Calculated properties

At the r2SCAN+rVV10 level, chalcopyrite InLiSe₂ shows a volume of 25.8 Å³ per atom.

According to DFT-r2SCAN, WP₂ in Cmc2₁ has a volume of 14.8 Å³ per atom. Measurements on it find a volume of 14.64 Å³/atom (diffraction).

At the DFT-r2SCAN level, In₂Yb in P6₃/mmc shows a volume of 26.2 Å³ per atom.

According to DFT-r2SCAN, ilmenite-type ZnSnO3 in R-3 has a volume of 11.4 Å³ per atom.

At the DFT-r2SCAN level, InLaOSe₂ in Aem2 shows a volume of 23.2 Å³ per atom.

According to r2SCAN+U, SrNi₂P₂O₈ in P1̄ has a volume of 11.6 Å³ per atom. Measurements on it find a volume of 11.50 Å³/atom (diffraction).

At the DFT-r2SCAN level, Be₂MgN₂ in P3̄m1 shows a volume of 7.6 Å³ per atom. In experiments on it, the volume is 7.70 Å³/atom (diffraction).

According to r2SCAN+rVV10, Al₂MgTe₄ in I4̄ has a volume of 32.2 Å³ per atom.

At the DFT-r2SCAN level, CuAgO₂ in C2/m shows a volume of 12.0 Å³ per atom. In the lab, CuAgO2 (R-3m) shows a volume of 12.39 Å³/atom (diffraction).

According to r2SCAN+rVV10, Mg₂Cs₃Cl₇ in I4/mmm has a volume of 28.5 Å³ per atom. Experiment gives Mg2Cs3Cl7 (I4/mmm) a volume of 27.95 Å³/atom (diffraction).

At the DFT-r2SCAN level, δ-UO₃ shows a volume of 17.7 Å³ per atom. In the lab, UO3 (Pm-3m) shows a volume of 18.06 Å³/atom (diffraction).

At the DFT-r2SCAN level, AlCaSiH in P3m1 shows a volume of 17.4 Å³ per atom.

At the DFT-r2SCAN level, TaLaO₄ in C2/c shows a volume of 13.8 Å³ per atom. Experiment gives TaLaO4 (Cmc21) a volume of 13.61 Å³/atom (diffraction).

According to DFT-r2SCAN, HfY₃N₄ in Cmmm has a volume of 13.7 Å³ per atom.

At the DFT-r2SCAN level, Eu2MgSi2O7 in P-421m shows a volume of 13.7 Å³ per atom. Experimentally, it has a volume of 13.84 Å³/atom (293 K, diffraction).

According to DFT-r2SCAN, Cs₃B₆H₁₂S₄Br in P6₃mc has a volume of 16.0 Å³ per atom.